Simulation summary

| crystal | space group | system | theory | result | experiment |
|---|---|---|---|---|---|
| V2S2SeTe | P3m1 | - | PBE+D3(BJ) | unit-cell edge length a 3.264 Å; unit cell dimension c 24.56 Å | - |
| Zr₂AlC MAX phase | - | nitrogen on the carbon site, substituted fraction x = 1/8 | r2SCAN meta-GGA | unit-cell edge length a 3.312 Å; unit cell dimension c 14.53 Å; mean distance between the dopant and its 6 nearest neighbours 2.281 Å; volumetric strain based on volume per atom -0.768 % | - |
| In₂PAs | Cm, monoclinic | - | DFT (PBE) | unit-cell edge length a 22.31 Å; lattice constant b 4.297 Å; unit cell dimension c 7.435 Å | - |
| matlockite-type BaFI | - | - | DFT (PBEsol) | unit-cell edge length a 4.615 Å; unit cell dimension c 7.903 Å | a = 4.66 Å (PbFCl type) |
| Mg₃ZnO₄ | Cmmm, orthorhombic | lithium on the magnesium site (site 1 of 2), substituted fraction x = 1/18 | DFT (PBEsol) | unit-cell edge length a 5.977 Å; lattice constant b 8.396 Å; unit cell dimension c 2.996 Å; mean distance between the dopant and its 6 nearest neighbours 2.162 Å; volumetric strain based on volume per atom -0.463 % | - |
| W₂CuAl₅ | Cmmm, orthorhombic | chromium on the tungsten site (next to 12 Al), doped with 25% chromium and biaxially strained by +1.6% in the (110) plane | DFT (PBE) | unit-cell edge length a 5.309 Å; lattice constant b 5.435 Å; unit cell dimension c 8.382 Å; mean distance between the dopant and its 12 nearest neighbours 2.816 Å; volumetric strain based on volume per atom -0.458 % | - |
| TaSnSe₂S₂ | Pm, monoclinic | - | PBE+D3(BJ) | unit-cell edge length a 5.807 Å; lattice constant b 3.585 Å; unit cell dimension c 6.644 Å; ρ 6.265 g/cc; avg. NN distance r_NN 2.532 Å; angle between the a and c axes of the conventional cell 91.22 ° | - |
| SnSi₆C | P1, triclinic | aluminum on the tin site, substituted fraction x = 1/4 | DFT (PBEsol) | unit-cell edge length a 3.550 Å; lattice constant b 6.388 Å; unit cell dimension c 6.688 Å; mean distance between the dopant and its 4 nearest neighbours 2.511 Å; volumetric strain based on volume per atom -1.922 % | - |
| CoPtCu | P3m1, trigonal | ruthenium on the cobalt site, Ru doping level: 25% | DFT (PBEsol) | unit-cell edge length a 2.645 Å; unit cell dimension c 6.355 Å; mean distance between the dopant and its 12 nearest neighbours 2.622 Å; volumetric strain based on volume per atom 1.913 % | - |
| CoNi | R-3m | - | DFT (PBEsol) | unit-cell edge length a 2.440 Å; unit cell dimension c 12.05 Å; ρ 9.427 g/cc; avg. NN distance r_NN 2.440 Å; minimum distance between any two atoms 2.440 Å | - |
| BiTeCl | P6₃mc, hexagonal | - | PBE+D3(BJ) | unit-cell edge length a 4.246 Å; unit cell dimension c 12.44 Å | a = 4.245, c = 12.399 Å (hexagonal layered low-pressure phase, single crystal, single-crystal XRD) |
| Sn2SiGeC4 | P-4m2 | In substituting for Sn, 1 in 8 | DFT (PBEsol) | unit-cell edge length a 3.334 Å; unit cell dimension c 9.627 Å; mean distance between the dopant and its 4 nearest neighbours 2.192 Å; volumetric strain based on volume per atom 0.129 % | - |